DFT results

## VRu4Ga3 (I4/mmm)
r²SCAN results
volume: 13.4 Å³ per atom

## ErSi2 (Cmcm)
r²SCAN results
volume: 19.5 Å³ per atom

## K2Li2PuO4 (C2/m)
r2SCAN+U results
volume: 14.2 Å³ per atom

## PaOBrCl (R3m)
r2SCAN+rVV10 results
volume: 22.6 Å³ per atom

## Zr2Pt2GaSb (I-42d)
r²SCAN results
volume: 20.7 Å³ per atom

## KHg2CoO4 (I222)
r2SCAN+U results
volume: 16.2 Å³ per atom

## La3GdHf4O14 (R-3m)
r²SCAN results
volume: 14.0 Å³ per atom

## Ba3Pd4Au4 (I-43m)
r²SCAN results
volume: 25.2 Å³ per atom

## Y5Ir2Pb (I4/mcm)
r²SCAN results
volume: 25.9 Å³ per atom

## Hf2ZrCo (Pnma)
r²SCAN results
volume: 19.6 Å³ per atom

## Y2TiIr4Ge3 (P-4m2)
r²SCAN results
volume: 17.9 Å³ per atom

## Cs3CoI5 (Pnma)
r2SCAN+U+rVV10 results
volume: 46.1 Å³ per atom
experiment: volume 47.30 Å³/atom (diffraction)

## CsCo2S2 (I4/mmm)
r²SCAN results
volume: 20.8 Å³ per atom

## γ-GeTe
r2SCAN+rVV10 results
volume: 26.7 Å³ per atom
experiment: GeTe (Fm-3m): volume 27.16 Å³/atom (diffraction)

## Ta4Nb4W (I4/mmm)
r²SCAN results
volume: 17.7 Å³ per atom

## Cu3BSe4 (I-42m)
r²SCAN results
volume: 18.5 Å³ per atom

## K2Hf2S5 (C2/c)
r2SCAN+rVV10 results
volume: 25.8 Å³ per atom

## Sc2MgRu (P4/mmm)
r²SCAN results
volume: 20.2 Å³ per atom

## RbTlZnF6 (P312)
r²SCAN results
volume: 18.4 Å³ per atom

## Ca2VN3 (Cmce)
r²SCAN results
volume: 14.1 Å³ per atom
experiment: Ca2VN3 (C2/c): volume 14.09 Å³/atom (293 K, diffraction)

## RbCu2TcBr8 (C2/m)
r2SCAN+rVV10 results
volume: 29.3 Å³ per atom

## Ce3In5 (Cmcm)
r²SCAN results
volume: 28.4 Å³ per atom

## Mg2Pd2Ga (Immm)
r²SCAN results
volume: 17.3 Å³ per atom

## V6RhAl (Pm-3)
r²SCAN results
volume: 13.4 Å³ per atom